cubic Ba₂ZrPbO₆ (space group Fm-3m), (001) in-plane biaxial strain of -2% by PET-OMat-S (machine-learned potential) → average volume per atom 15.3 Å³ per atom
orthorhombic ordered FeSe₀.₇₅Te₀.₂₅ (space group Pmm2) by DFT (PBEsol) → average volume per atom 15.4 Å³ per atom
orthorhombic WGeSi (space group Pmc2₁) by DFT (PBEsol) → average volume per atom 14.8 Å³ per atom
orthorhombic lanthanum scandate by DFT (PBEsol) → average volume per atom 13.1 Å³ per atom; vs measured: volume = 13.31 Å³/atom (diffraction)